First-principles data

RPBE run on Sn6GeSi9 in R3m finished: calculated band-gap energy = 0.00 eV
MACE-MPA-0 (machine-learned potential) run on tetragonal Pb2HfSnO6 (lead hafnium tin oxide) in I4/m finished: mean atomic volume = 14.1 A^3/atom
MACE-MPA-0+D3(BJ) (machine-learned potential) run on trigonal Sn2SSe3 in P-3m1 finished: mean atomic volume = 25.0 A^3/atom
RPBE run on orthorhombic BaSrTi2O6 (barium strontium titanium oxide) in Amm2 finished: mean atomic volume = 13.4 A^3/atom
PBEsol run on CuCNS in P63mc finished: min. optical phonon freq. at Γ (imag. as negative) = 17.70 cm-1
r2SCAN+rVV10 run on Ni2Al in P-3m1 finished: electronic DOS in a window of about ±0.2 eV centered on the Fermi energy = 0.558 states/eV per atom
PBE run on orthorhombic TiVO4 (titanium vanadium oxide) in Cmmm finished: calculated density = 4.353 g/cc, mean nearest-neighbour distance = 1.934 Å, unit cell dimension a = 6.513 Å, length of lattice vector b = 6.573 Å, unit-cell parameter c = 2.901 Å, d_min(V–any atom) = 1.925 Å
PBE run on orthorhombic Mn-Fe-Ni compound MnFe2Ni3 in Pmmm, -3.6% biaxial strain in the (100) plane finished: electronic DOS in a window of about ±0.2 eV centered on the Fermi energy = 1.017 states/eV per atom, spin polarisation of the electronic states near the Fermi level = 23.43 %, highest spin magnetic moment among all atomic sites = 2.338 μ_B
HSE06 run on trigonal Te in P3_121, +2% uniaxial strain along [1-100] (remark: doubtful: the step to a band edge, which was taken from another method's bands, may not hold here) finished: calculated band-gap energy = 0.47 eV; vs measured: unstrained Te (hexagonal, P3121): band gap 0.32 eV (electrical conductivity)
EAM (force field) run on NiAl9 in P-6m2 finished: Hill-averaged shear modulus GH = 27.15 GPa, modulus of elasticity (Hill average) = 73.33 GPa, elastic modulus C11 = 136.2 GPa, elastic modulus C12 = 72.14 GPa, elastic modulus C13 = 53.15 GPa, elastic modulus C33 = 114.1 GPa
PBEsol run on ZrTa5N6 in C2/m finished: calculated density = 13.98 g/cc, mean nearest-neighbour distance = 2.181 Å, unit cell dimension a = 9.845 Å, length of lattice vector b = 4.397 Å, unit-cell parameter c = 6.248 Å, ∠(a, c) of the conventional cell = 108.5 deg
GW (G₀W₀@PBE) run on monoclinic OsRuAs4 (osmium ruthenium arsenide) in P2/m, +1.5% uniaxial strain along [001], other dimensions held finished: calculated lowest direct band-gap energy E_dir = 1.153 eV
PET-OMat-S (machine-learned potential) run on tetragonal NiSe (nickel selenide) in P4_2/mmc, -3% uniaxial strain along [001] finished: ΔE vs. the undeformed cell = 5.517 meV per atom, σ_uniaxial (tensile > 0) = -3.061 GPa
GFN1-xTB (tight binding) run on hexagonal WZrSe4 (tungsten zirconium selenide) in P-6m2 finished: mean atomic volume = 21.3 A^3/atom
PBE+D3(BJ) run on monoclinic ZrSnSe4 (zirconium tin selenide) in P2/m, +3% biaxial strain in the (100) plane, other dimensions held (remark: doubtful: the k-mesh, or the interpolation on it, may be too coarse) finished: electronic DOS in a window of about ±0.2 eV centered on the Fermi energy = 0.240 states/eV per atom
PBE run on tetragonal Ru-Al compound RuAl2 in I4/mmm, -1.5% uniaxial strain along [100] finished: calculated band-gap energy = 0.00 eV; vs measured: unstrained RuAl2 (Fddd): band gap 0.3 eV (polycrystal, 95% dense, Arrhenius fit of resistivity above 500 K)
PBE run on β-AlPt finished: electronic DOS in a window of about ±0.2 eV centered on the Fermi energy = 0.336 states/eV per atom, mean Fermi velocity ⟨vF⟩ = 10.05 10⁵ m/s
PBE run on CrCoB2 in Amm2 finished: mean atomic volume = 8.1 A^3/atom
r2SCAN+rVV10 run on Mg3Bi2S2Cl8 in C2/m finished: formation energy per atom = -1.42 eV atom⁻¹
LDA run on cubic In4Si3O12 in I-43d finished: mean atomic volume = 11.9 A^3/atom
PET-MAD-S 1.6 (machine-learned potential) run on monoclinic Pt-Pd-Au compound PtPdAu2 in P2/m, +1.5% uniaxial strain along [100] finished: ΔE vs. the undeformed cell = 1.075 meV per atom, σ_uniaxial (tensile > 0) = 1.405 GPa
PET-OMAD-S (machine-learned potential) run on β-MoSi2 in P6222 (remark: without LO-TO splitting) finished: maximum zone-center phonon frequency (no LO-TO splitting) = 404 cm-1; vs measured: MoSi2 (I4/mmm): highest zone-centre phonon 440 cm⁻¹ (Raman scattering)
optB88-vdW run on hexagonal HfSiC2 in P6_3mc (remark: doubtful: it includes the strain energy of another functional's geometry) finished: formation energy per atom = -0.19 eV atom⁻¹
PBEsol run on monoclinic Mn-Fe compound MnFe3 in P2/m finished: d_min(Fe–any atom) = 2.393 Å